DFT results

1. α-Si$_{3}$N$_{4}$ (space group P31c), uniaxially strained by -1% along [0001]: DFT-PBEsol calculated band gap 4.41 eV; vs measured: unstrained Si3N4 (P31c): optical gap 5.6 eV (powder, diffuse reflectance edge)
2. In4P3As (space group R3m), +3.38% shear strain between [1-100] and [0001]: CHGNet 0.3.0 (machine-learned potential) energy relative to the unstrained cell 0.558 meV/atom, shear stress 0.202 GPa
3. ordered Mg$_{0.5}$Cd$_{0.5}$O (space group P4/mmm): LDA+U (remark: doubtful) density of states within about 0.2 eV of the Fermi level 0.043 states/eV per atom
4. Ti$_{8}$CN$_{3}$ (space group C222), +1.2% (001) biaxial strain: DFT-r2SCAN lattice constant a 5.954 Å, lattice constant b 8.996 Å, lattice constant c 5.827 Å, density 4.650 g/cm³, mean distance to the nearest neighbour 2.078 Å, shortest distance from C to its first shell of neighbours 2.089 Å